DFT results

crystal & symmetry & system & functional & remark & result & lab value \\
\hline
Cd5ZnTeS3Se2 & Cm, no. 8 & - & PET-OMat-S (machine-learned potential) & - & formation energy from the elements -0.59 eV atom⁻¹ & - \\
Nb4Co3Ir & I4/mmm & - & DFT-LDA & - & electronic density of states near the Fermi level (within about 0.2 eV) 0.917 states/eV per atom & - \\
PtAl3 & Cmcm & - & PET-OMAD-S (machine-learned potential) & - & cell volume per atom 15.0 Å³ per atom & - \\
LaCuGa2 & R-3m & on the lattice of LaAuGa2 & HSE06 hybrid DFT & without LO-TO splitting & highest-frequency Γ mode without LO–TO splitting 166 cm-1 & - \\
RbTlAu2I4 & I222, no. 23 & - & r²SCAN+D3(BJ) & doubtful & electron effective mass m* 0.95 mₑ & - \\
La2NiZn & Amm2 & - & HISS & without LO-TO splitting & highest-frequency Γ mode without LO–TO splitting 183 cm-1 & - \\
Ga4SnSb2Te & I-42m, no. 121 & at 4 GPa & Hartree-Fock & - & cell volume per atom 29.0 Å³ per atom & - \\
HfRu2Ga & P4/mmm & - & r2SCAN meta-GGA & - & density 12.39 g/cm3; average nearest-neighbor distance 2.697 Å; unit-cell parameter a 4.342 Å; unit-cell edge length c 3.202 Å; average of the 8 shortest interatomic distances from the Ga site 2.697 Å & - \\
germanium diselenide & P63mc, no. 186 & on the lattice of SnSe2 & r²SCAN+rVV10 & - & electronic density of states near the Fermi level (within about 0.2 eV) 0.197 states/eV per atom & - \\
Sn2PbGeSe2Te2 & Pm, no. 6 & - & r²SCAN+rVV10 & - & smallest first-neighbour distance of tellurium 2.716 Å; maximum first-shell Te–neighbour separation r_max 3.664 Å & - \\
LaIrH6 & R-3m, no. 166 & +1.2% biaxial strain in the (11-20) plane & MACE-MPA-0 (machine-learned potential) & - & ΔE vs. the undeformed cell 1.200 meV/atom; mean in-plane stress (negative in compression) 1.669 GPa & - \\
Ta2Se & P4/nmm, no. 129 & +1% biaxial strain in the (001) plane & HSE06+D3(BJ) & - & cell volume per atom 17.5 Å³ per atom & unstrained Ta2Se (P4/nmm): volume = 18.67 Å³/atom (diffraction) \\
LiCaBi & P63mc & - & r2SCAN meta-GGA & - & density 4.378 g/cm3; average nearest-neighbor distance 2.991 Å; unit-cell parameter a 4.926 Å; unit-cell edge length c 9.240 Å; average of the 10 shortest interatomic distances from the Ca site 3.478 Å & - \\
Au4Pd3 & I4/mmm, no. 139 & on the lattice of Au4Cu3 & r2SCAN meta-GGA & - & lowest Γ-point phonon frequency excluding acoustic modes (imaginary reported as negative) 70.13 cm-1 & - \\
Hg4Ag3 & I4/mmm, no. 139 & - & HISS & - & calculated band-gap energy 0.00 eV & - \\
Hf3Fe2Ni & P4/mmm, no. 123 & - & r2SCAN meta-GGA & - & electronic density of states near the Fermi level (within about 0.2 eV) 0.746 states/eV per atom & - \\
Y4GaPS2 & P2/m, no. 10 & - & DFT (PBEsol) & - & room-temperature resistivity 32.2 uOhm cm & - \\
Sn2Cl3Br & Cmcm & - & r²SCAN+rVV10 & - & formation energy from the elements -1.05 eV atom⁻¹ & - \\
Ga2C & P-3m1, no. 164 & on the lattice of Al2C & r²SCAN-L & - & electronic density of states near the Fermi level (within about 0.2 eV) 0.257 states/eV per atom; average Fermi velocity 6.783 10⁵ m/s & - \\
YNbO4 & P2/c & - & HSE06 hybrid DFT & - & calculated band-gap energy 4.97 eV & YNbO4 (monoclinic fergusonite, C2/c): band gap = 4.55 eV (powder, UV-vis diffuse reflectance) \\
Sc2ZnIn & Fm-3m, no. 225 & - & HSEsol & - & electronic density of states near the Fermi level (within about 0.2 eV) 0.514 states/eV per atom; average Fermi velocity 4.193 10⁵ m/s & - \\
In2Ga3PAs4 & R3m & - & r2SCAN meta-GGA & - & calculated band-gap energy 0.41 eV & - \\
Y4In3GaSe2 & Pm & +2.4% uniaxial strain along [010], other dimensions held & r2SCAN meta-GGA & - & average nearest-neighbor distance 2.843 Å; smallest first-neighbour distance of indium 2.621 Å; maximum first-shell In–neighbour separation r_max 2.750 Å & - \\
Sn4S3Se & I4/mmm, no. 139 & - & DFT (PBEsol) & - & formation energy from the elements -0.45 eV atom⁻¹ & - \\
ScRh2Pt & P4/mmm & - & r2SCAN meta-GGA & - & cell volume per atom 15.1 Å³ per atom & - \\
zinc sulphide & P42/mnm, no. 136 & - & HSE06 hybrid DFT & - & formation energy from the elements -0.93 eV atom⁻¹ & ZnS (sphalerite, F-43m): formation enthalpy = -202.9 kJ/mol, or -1.051 eV/atom (298 K) \\
K3SeO4H & P-43m, no. 215 & - & DFT (PBEsol) & - & stiffness matrix element C44 17.03 GPa; ν (Hill average) 0.271; longitudinal wave velocity of the polycrystalline aggregate 4.247 km s⁻¹; transverse wave speed cT in a polycrystalline solid 2.382 km s⁻¹; Debye characteristic temperature from elastic data 295.0 K & - \\
LiRhS2 & P-3m1, no. 164 & - & DFT (PBEsol) & - & stiffness matrix element C13 41.79 GPa; stiffness matrix element C33 87.16 GPa; stiffness matrix element C44 33.09 GPa; ν (Hill average) 0.269; longitudinal wave velocity of the polycrystalline aggregate 5.275 km s⁻¹; transverse wave speed cT in a polycrystalline solid 2.965 km s⁻¹ & - \\
Sr2SeH2 & I4/mmm & - & r2SCAN meta-GGA & - & lowest Γ-point phonon frequency excluding acoustic modes (imaginary reported as negative) 98.97 cm-1; average ε∞ 4.556; mean long-wavelength refractive index 2.134; linear birefringence (e-ray index minus o-ray index) 0.002 & - \\
Ca3SeC3 & Cmmm, no. 65 & - & r2SCAN meta-GGA & - & formation energy from the elements -0.78 eV atom⁻¹ & - \\
MgLaAgP2 & P3m1, no. 156 & - & r2SCAN meta-GGA & - & density 5.017 g/cm3; average nearest-neighbor distance 2.670 Å; unit-cell parameter a 4.269 Å; unit-cell edge length c 6.986 Å; average of the 4 shortest interatomic distances from the Ag site 2.624 Å & - \\
Ca2Pt3Rh & R-3m, no. 166 & - & PET-OMAD-S (machine-learned potential) & - & formation energy from the elements -0.81 eV atom⁻¹ & - \\